- (010) orthorhombic Fe3Ni4 surface (Immm, orthorhombic), d_slab = 8.8 Å: EAM (force field) surface energy σ 1.83 J/m2
- Sc4ZrCu (P4/mmm), neutral O interstitial, 24-atom cell: r2SCAN meta-GGA max. displacement of host atoms 0.187 Å
- (11-20) hexagonal MnFe surface (P-6m2, hexagonal), d_slab = 4.9 Å: MEAM (force field) surface energy σ 1.90 J/m2
- trigonal Sr3ScTa2O9 (P-3m1, trigonal): r²SCAN+SOC DOS within ~0.4 eV of E_F 0.186 states/eV per atom
- monoclinic Hg4ZnSe2Te3 (Cm, monoclinic), neutral Te vacancy (VTe) (site 3 of 3), 30-atom host supercell, chemical potentials taken from the elemental phases: HSE06 hybrid DFT (remark: doubtful: it includes the strain energy of another functional's geometry) E_f 1.62 eV
- (11-20) trigonal Sc3Zn2Ga surface (P-3m1, trigonal), d_slab = 7.0 Å: PET-MAD-S 1.6 (machine-learned potential) surface energy σ 1.42 J/m2
- (110) tetragonal Ta5Fe surface (P4/mmm, tetragonal), d_slab = 4.5 Å: HSE06 hybrid DFT calculated band gap 0.00 eV
- orthorhombic Ti3TaNb2GeSi2 (Amm2, orthorhombic): vdW-DF2 atomic volume 17.0 Å3/atom
- BaAl2Se4 (Cccm): AM05 harmonic mean of the directional hole effective masses 0.691 m0
- tetragonal Al4SnGeTe2 (I-4, tetragonal): r2SCAN meta-GGA atomic volume 28.5 Å3/atom
- tetragonal NpOS (P4/nmm, tetragonal), P atom occupying a S lattice site (PS), substituted fraction x = 1/8: DFT (PBEsol) substitutional energy 1.90 eV
- monoclinic Ga5AlPAs5 (Cm, monoclinic), Te atom occupying an As lattice site (TeAs) (site 4 of 5), substituted fraction x = 1/20: HSE06 hybrid DFT calculated maximum gap around the Fermi energy 1.486 eV, calculated E_gap (HOMO-LUMO) 0.000 eV
- monoclinic LiSbS (P21/m, monoclinic), O atom occupying a S lattice site (OS), substituted fraction x = 1/8: r2SCAN meta-GGA unit-cell edge length a 4.455 Å, b 4.372 Å, lattice parameter c 6.928 Å, mean dopant–neighbour distance over the 5 closest atoms 2.121 Å, per-atom volume change ΔV/V_0 -4.258 %
- monoclinic YC2 (yttrium dicarbide) (C2/m, monoclinic), B atom occupying a C lattice site (BC) (next to 1 C), substituted fraction x = 1/16: BLYP DOS within ~0.4 eV of E_F 0.210 states/eV per atom
- (100) tetragonal Ga4NPAs2 surface (I-42m, tetragonal), d_slab = 10.6 Å: HISS electron affinity 4.10 eV
- monoclinic Y6SbP2S3 (C2/m, monoclinic): r2SCAN meta-GGA DOS within ~0.4 eV of E_F 0.300 states/eV per atom
- (001) orthorhombic InCrO3 surface (Pnma, orthorhombic), d_slab = 5.2 Å: HSE06 hybrid DFT (remark: not the ground state) largest local magnetic moment (spin contribution) 2.540 μB
- orthorhombic CaCl2 (calcium chloride) (Pbcn, orthorhombic), Na atom occupying a Ca lattice site (NaCa), substituted fraction x = 1/8: r2SCAN meta-GGA unit-cell edge length a 6.154 Å, b 7.772 Å, lattice parameter c 6.960 Å, mean dopant–neighbour distance over the 6 closest atoms 2.787 Å, per-atom volume change ΔV/V_0 -0.102 %
- monoclinic RbAuCl4 (rubidium tetrachloroaurate) (C2/c, monoclinic): WC calculated maximum gap around the Fermi energy 1.936 eV, calculated E_gap (HOMO-LUMO) 1.936 eV; vs expt.: optical gap 2.37 eV (layered ABX4 type, monoclinic, powder absorption spectroscopy)
- CdNiF4, (010)-oriented film, film thickness ca. 10 Å, Miller indices {110} referred to the underlying tetragonal lattice: PBEsol+DMFT calculated band gap 5.31 eV
- Sr4SbTe3 (Pm-3m), neutral Sr vacancy (next to 6 Te), 32-atom cell, from the pure elements: DFT (PBEsol) E_f 5.69 eV
- trigonal W2S3Te (P3m1, trigonal), neutral S-on-Te antisite (STe) (site 2 of 2), 36-atom host supercell, chemical potentials taken from the elemental phases: rev-vdW-DF2 E_f -1.82 eV
- trigonal Mg2Al2S3Te2 (P-3m1, trigonal), free-standing 2D crystal, 2-layer stack: SCAN+rVV10 ionization potential 5.50 eV
- tetragonal Ag6GeSO8 (I41/amd, tetragonal), Au atom occupying an Ag lattice site (AuAg) (5-fold site), substituted fraction x = 1/12: HSE06 hybrid DFT (remark: doubtful) calculated maximum gap around the Fermi energy 1.169 eV